C4H6O4 (P21/c): theory against experiment

Volume. Calculations give 9.103 Å³/atom with rVV10, 9.475 Å³/atom with vdW-DF2, 9.121 Å³/atom with r2SCAN+D3(BJ), 9.686 Å³/atom with HSE06+D3(BJ) and 8.05 Å³/atom with r2SCAN+rVV10. Measurements give 8.67 Å³/atom (180 K, diffraction), 8.82 Å³/atom (260 K, diffraction) and 8.63 Å³/atom (140 K, diffraction).